Within r2SCAN, Gd₂ZnSb₄ (I4̄m2) is found to have a volume of 26.9 A^3/atom. double perovskite Pb₂MgTeO₆ (R3̄) was studied in r2SCAN, where its volume equals 12.7 A^3/atom. Experiment gives Pb2MgTeO6 (Fm-3m) a volume of 12.79 Å³/atom (diffraction). Within r2SCAN, Fe4N3 (Pm-3m) is found to have a volume of 9.6 A^3/atom. Within PBE, K₂LiBaCl₅ (I4/mcm) is found to have a volume of 26.8 A^3/atom. CuCoI₃ (P6₃) was studied in r²SCAN+U+rVV10, where its volume equals 30.5 A^3/atom. Rb(ClO₄)Ne (P6₃mc) was studied in r2SCAN, where its volume equals 17.8 A^3/atom. Within PBE, huntite-type gadolinium aluminum borate is found to have a volume of 9.3 A^3/atom. Measurements on it find a volume of 9.06 Å³/atom (diffraction). Within PBE, CaYPt (Pnma) is found to have a volume of 26.4 A^3/atom. Within rev-vdW-DF2, Ta₃I₄Cl₃ (Pa3̄) is found to have a volume of 28.9 A^3/atom. Within r²SCAN+U+rVV10, CsCrNbCl₆ (Cc) is found to have a volume of 30.6 A^3/atom. K2MnTiSe4 (I-4) was studied in r2SCAN, where its volume equals 30.8 A^3/atom. Within r²SCAN+rVV10, Ta2CN2 (P-3m1) is found to have a volume of 12.4 A^3/atom. Within r²SCAN+U, NaV₂F₆ (P3̄1c) is found to have a volume of 12.0 A^3/atom. La₄BiO₄I (P4/mmm) was studied in r²SCAN+rVV10, where its volume equals 23.0 A^3/atom. YAlO₃ (yttrium orthoaluminate) (R3̄c) was studied in r2SCAN, where its volume equals 10.1 A^3/atom. As measured, YAlO3 (P63/mmc) has a volume of 12.34 Å³/atom (diffraction). K₅Mo₄Re₇O₃₁ (Amm2) was studied in r2SCAN, where its volume equals 12.3 A^3/atom. Bi3O3(OH)S (C2/m) was studied in r²SCAN+rVV10, where its volume equals 15.3 A^3/atom. Within r2SCAN, ScNi2Sb (Fm-3m) is found to have a volume of 14.9 A^3/atom. PdPtI₄ (C2/c) was studied in r²SCAN+rVV10, where its volume equals 31.8 A^3/atom. Al₄O₃(BO₃)₂ (P3̄c1) was studied in r2SCAN, where its volume equals 8.9 A^3/atom. Measurements on Al4O3(BO3)2 (C2/m) find a volume of 10.30 Å³/atom (293 K, diffraction). PuC (plutonium monocarbide) (I4/mmm) was studied in r2SCAN, where its volume equals 16.0 A^3/atom. Li₁₅Ga₄ (R3̄m) was studied in PBE, where its volume equals 16.5 A^3/atom. ThCH (C2/m) (no spin) was studied in r2SCAN, where its volume equals 14.9 A^3/atom. Within r²SCANh, monoclinic barium orthotitanate is found to have a volume of 17.7 A^3/atom. In experiments on it, the volume is 17.61 Å³/atom (diffraction).